First-principles data

[HSE06] NaLaSe2 in R-3m: volume per atom = 28.6 Å³ per atom
[LDA] D03 Fe3Ga in Fm-3m, cubic, at p = 2 GPa: volume per atom = 10.8 Å³ per atom [experiment: Fe3Ga (Pm-3m) at ambient pressure: volume = 12.45 Å³/atom (diffraction)]
[LDA] KBrF6 in R-3m, rhombohedral: volume per atom = 13.0 Å³ per atom
[PBEsol] HgTe in F-43m, cubic: volume per atom = 34.6 Å³ per atom [experiment: volume = 33.50 Å³/atom (diffraction)]
[PET-OMat-S (machine-learned potential)] AuSn in P21/m, monoclinic: volume per atom = 22.7 Å³ per atom [experiment: AuSn (P63/mmc): volume = 22.35 Å³/atom (diffraction)]
[HSE06] RbCdBiI6 in P312, trigonal, at p = 3 GPa: volume per atom = 40.3 Å³ per atom
[PET-MAD-S 1.6 (machine-learned potential)] ZrTaAl4 in F-43m, cubic: volume per atom = 16.4 Å³ per atom
[optB86b-vdW] In4GaP4Bi in Imm2: volume per atom = 27.0 Å³ per atom
[PBEsol] RhCu2In in I-4m2: volume per atom = 14.0 Å³ per atom
[WC] KZnP in P63/mmc: volume per atom = 23.7 Å³ per atom [experiment: volume = 24.48 Å³/atom (diffraction)]
[SevenNet-0 (machine-learned potential)] AlSiP in R3m: volume per atom = 20.9 Å³ per atom
[PBEsol] Sn2ClF5 in I4mm: volume per atom = 22.2 Å³ per atom
[LDA] Ag4Sn2Se3STe2 in P1: volume per atom = 27.3 Å³ per atom
[r²SCAN] TaW3Mo4 in Pmmm, orthorhombic, (100)-plane biaxial strain: +1.5%: volume per atom = 16.3 Å³ per atom
[r²SCAN] LuIn2Al in P4/mmm, tetragonal: volume per atom = 21.8 Å³ per atom
[r²SCAN] Sc2AlSi2 in Immm, orthorhombic: volume per atom = 17.5 Å³ per atom